{"formula": "defect chalcopyrite HgAl2Se4", "sg": "I-4", "xc": "PBE", "mean atomic volume [Å³/atom]": 26.9, "expt.": "volume 24.99 Å³/atom (diffraction)"}
{"formula": "BaGeO3", "sg": "Cmcm", "xc": "HSE06", "calculated band gap [eV]": 4.96}